First-principles data

Crystal, Symmetry, System, Theory, Remark, Volume [Å³ per atom], experiment
PrMn4C4, P4_2/n, -, DFT (PBE), -, 10.1, -
Nb3Pt3SnGeSi2, Pm, -, PET-OMat-S (machine-learned potential), doubtful: it relaxed to a cell whose proportions differ from the given one's by over 8%, 17.5, -
Cu2In5, I4/mmm, -, DFT (PBE), -, 22.0, -
TaV4N5, R-3m, under 8 GPa pressure, DFT (PBEsol), -, 8.7, -
SnGeC6, P-42m, under 6 GPa pressure, GFN1-xTB (tight binding), -, 8.7, -
LiGaS2, P-3m1, (0001)-plane biaxial strain: -3%, DFT (PBEsol), -, 15.3, unstrained LiGaS2 (Pna21): volume 20.01 Å³/atom (diffraction)
Pd5IrGeSi2, Amm2, (010)-plane biaxial strain: -3%, DFT (PBE), -, 14.7, -
SiGe2C, P-4m2, +0.5% axial strain in the [100] direction, optB88-vdW, -, 17.2, -